Pb4SnSe4Te [Cm]
functional: HSE06
calculated largest gap near EF: 0.690 eV
calculated HOMO-LUMO gap: 0.690 eV
experiment: Pb4SnSe4Te (alloy, Fm-3m): band gap = 0.14 eV (300 K, handbook value)

indium gallium aluminum nitride (InGa₃Al₂N₆) [#21], neutral In-on-Ga antisite (In_Ga) (site 2 of 2), calculated in a cell of 24 atoms
functional: DD-r2SCANH
calculated largest gap near EF: 3.447 eV
calculated HOMO-LUMO gap: 3.447 eV

Sc-Pt-Bi compound Sc₆PtBi₂ [#157]
functional: LDA
density of states within about 0.4 eV of the Fermi energy: 1.262 states/eV per atom

Ni2PTe2 [P63/mmc]
functional: HSE06+D3(BJ)
density of states within about 0.4 eV of the Fermi energy: 0.407 states/eV per atom